Benchmark for SrGd2Al2O7 (I4/mmm)

### Mean speed of sound
| source | value | notes |
|---|---|---|
| measured | 4.596 km/s | polycrystal, 95.5% dense, ultrasonic |
| DFT (r2SCAN) | 4.5 km/s | calculated |

### Shear modulus
| source | value | notes |
|---|---|---|
| measured | 108.9 GPa | polycrystal, sound velocity |
| DFT (r2SCAN) | 114 GPa | calculated |

### Bulk modulus
| source | value | notes |
|---|---|---|
| measured | 174.5 GPa | polycrystal, sound velocity |
| DFT (r2SCAN) | 188 GPa | calculated |